A neutral vacant gallium site (Va_Ga) (site 2 of 2) in LiAgGa₂Se₄ (I4̄) (32 atoms/cell) was studied in r²SCAN, where its average nearest-neighbor outward relaxation at the defect site equals -0.121 angstrom and its max. displacement of host atoms equals 0.235 angstrom.

Co2Cu2Ag3Al (P4mm) was studied in r²SCAN, where its average DOS within approximately ±0.4 eV of the Fermi level equals 0.532 states/eV per atom and its maximum local spin moment equals 1.880 Bohr magnetons.

germanium selenide (R3̄m) was studied in rVV10, where its cell volume per atom equals 25.3 Å³/atom. Measurements on GeSe (Pnma) find a volume of 22.57 Å³/atom (diffraction).

Silver incorporated on the rhodium sublattice (Ag_Rh) (14-fold site) in Y₂Rh₅As₂ (P4/mmm) (on 1 of 20 sublattice sites) was studied in vdW-DF-C09 (remark: doubtful: it includes the strain energy of another functional's geometry), where its substitution energy E_sub equals 0.10 eV.

In substituting for Pd in Pd2B (Pnnm) (1 in 16) was studied in r²SCAN, where its average DOS within approximately ±0.4 eV of the Fermi level equals 0.228 states/eV per atom.

Within GGA-PBEsol, Li3TaO4 (I-43m) is found to have an electron effective mass of 1.27 m_0.

Within r²SCAN, Ti₁₂HfIn₃ (Imm2) is found to have a mean interatomic distance between hafnium and its 12 nearest neighbouring atoms of 2.947 angstrom.

Calcium incorporated on the strontium sublattice (Ca_Sr) in Sr₂Pt₃AgAl₄ (P4̄m2) (on 1 of 8 sublattice sites) was studied in GGA-PBEsol, where its substitution energy E_sub equals -0.11 eV.

Within r²SCAN, a neutral phosphorus-on-indium antisite defect (P_In) (next to 2 N) in In₄NPAs₂ (Pmm2) (32 atoms/cell) is found to have a max. displacement of host atoms of 0.501 angstrom.

Pb substituting for Ga in spinel ZnGa2O4 (Fd-3m) (1 in 8) was studied in LDA, where its calculated widest band gap in the vicinity of the Fermi level equals 1.399 eV and its calculated occupied-unoccupied gap equals 0.000 eV.

Ti₃SnC (P4/mbm) was studied in OFR2, where its average DOS within approximately ±0.2 eV of the Fermi level equals 0.934 states/eV per atom.

V substituting for Mo (next to 2 N) in Ta3Mo3CN3 (P4mm) (1 in 12) was studied in MACE-MPA-0 (machine-learned potential), where its substitution energy E_sub equals -0.48 eV.

La2Pd2PAsO2 (P4mm) was studied in rev-vdW-DF2, where its average DOS within approximately ±0.4 eV of the Fermi level equals 0.396 states/eV per atom.

Oxygen incorporated on the nitrogen sublattice (O_N) (site 2 of 2) in Nb₄Cr₄CN₃ (Amm2) (on 1 of 6 sublattice sites) was studied in r²SCAN, where its cell length a equals 3.020 angstrom, its unit-cell parameter b equals 6.053 angstrom, its cell length c equals 14.74 angstrom, its average bond length at the dopant site (6 nearest neighbors) equals 2.219 angstrom and its relative change in mean atomic volume equals 0.169 %.

Within r2SCAN+D3(BJ)-ATM+SOC, Mg8Pd19AuP8 (I4/mmm) is found to have an average DOS within approximately ±0.4 eV of the Fermi level of 0.217 states/eV per atom.

Within HSE06, TiMo₄ (R3̄m) is found to have a calculated E_gap of 0.00 eV.

Within HSE06, a (110) slab of YAg₂In (roughly 10 Å in thickness, outermost Ag sites occupied by Cd) is found to have an average DOS within approximately ±0.2 eV of the Fermi level of 0.316 states/eV per atom.

A (110) film of Nb5Pd4As4 (about 7 Å thick, with Pt for the outermost Pd) was studied in GGA-PBEsol, where its average DOS within approximately ±0.2 eV of the Fermi level equals 0.519 states/eV per atom.

Within HSE06@PBE, HfSnGeSiO8 (Imm2) is found to have a calculated E_gap of 4.13 eV.

Within HSE06, an ordered Hg₀.₂Zn₀.₈Se₀.₄Te₀.₆(112̄0) slab (R3m) (slab thickness = 4.2 Å) is found to have a specific surface energy of 0.15 J/m^2.

Indium incorporated on the tantalum sublattice (In_Ta) in CuAl2-type Ta₂Ni (on 1 of 16 sublattice sites) was studied in PET-MAD-S 1.6 (machine-learned potential), where its substitution energy E_sub equals 0.78 eV.

Within r2SCAN+D3(BJ), Re substituting for Ga (site 1 of 2) in γ-GaSe (R3m) (1 in 14) is found to have a cell length a of 3.760 angstrom, a cell length c of 23.95 angstrom, an average bond length at the dopant site (4 nearest neighbors) of 2.400 angstrom and a relative change in mean atomic volume of -0.382 %.

Within HISS, a PtAgCu₂(110) slab (P4/mmm) (slab thickness = 3.9 Å) (remark: doubtful) is found to have an average DOS within approximately ±0.2 eV of the Fermi level of 0.271 states/eV per atom.

La₄PdPSe₂ (P2/m) was studied in HISS, where its average DOS within approximately ±0.4 eV of the Fermi level equals 0.481 states/eV per atom, its VRH shear modulus G equals 33.15 GPa, its Young's modulus (Voigt–Reuss–Hill average) equals 86.07 GPa, its ν (Hill average) equals 0.298, its polycrystalline longitudinal sound velocity equals 4.292 km s⁻¹ and its shear sound speed (polycrystalline) equals 2.301 km s⁻¹.